When HfZrN2 (C2/m) is calculated with DFT-PBEsol, the E_f is -1.97 eV atom⁻¹.
When a 2D sheet of Sb2Se2Te (bilayer, 180° twist, Se on top of Te) is calculated with SevenNet-l3i5+D3(BJ) (machine-learned potential), the binding energy per unit area between the two layers is 0.213 J m-2.
We ran MACE-MPA-0 (machine-learned potential) on AlGa3N2SbP (Pm, #6) (2/2 superlattice) and found that its E_f is -0.24 eV atom⁻¹.
We ran MACE-MPA-0 (machine-learned potential) on CdMg2AsP (Pmm2, #25) (3/3 superlattice) and found that its atomic volume is 21.1 A^3/atom.
We ran PBE+D3(BJ) on VMoS2TeSe (P3m1, #156) (1/1 superlattice) and found that its E_f is -0.73 eV atom⁻¹.
When a 2D sheet of molybdenum(IV) selenide (MoSe2) (bilayer, parallel stacking, Se over Se) is calculated with rev-vdW-DF2, the length of lattice vector a is 3.299 Å, the avg. NN distance rNN is 2.538 Å, the out-of-plane distance between the outermost atoms is 10.50 Å and the centre-to-centre interlayer spacing is 7.145 Å.
When a 2D sheet of GaInS2 (2L, θ = 0°, S-over-hollow registry) is calculated with PBE+D3 (remark: doubtful), the IP is 5.71 eV.
We ran MACE-MPA-0 (machine-learned potential) on scandium orthotantalate (ScTaO4) (Cmmm, #65) and found that its θD^el is 533.2 K.
We ran DFT-PBE on a 2D sheet of molybdenum(IV) telluride (MoTe2) (bilayer, 180° twist, Te on top of Mo) and found that its conduction band minimum below the vacuum level is 3.79 eV.
Experiment gives AuTi (Pm-3m) a volume of 17.23 Å³/atom (diffraction). We ran MACE-MPA-0 (machine-learned potential) on AuTi (P-6m2, #187) (3/3 superlattice) and found that its atomic volume is 17.6 A^3/atom.
We ran RPBE on SnVSe4 (P-3m1, #164) and found that its magnetization M is 0.18 μ_B/atom.
Experiment gives HfTiO4 (orthorhombic, Pbcn) an optical gap of 3.42 eV (nanostructure, nanocrystalline sputtered film, allowed indirect transition, optical transmission). When hafnium titanate (HfTiO4) (P21212, #18) is calculated with DFT (LDA), the calculated band-gap energy is 2.67 eV.